Calculated properties

Calculations on LaRuC2 (P41) with r2SCAN yield a calculated E_gap of 0.0 eV.

With GW (G₀W₀@r2SCAN), we obtain for MgNb2O6 (P-31m) a calculated E_gap of 4.9 eV. Experiment gives MgNb2O6 (Pbcn) an optical gap of 4.2 eV (single crystal, 15 K, optical absorption edge).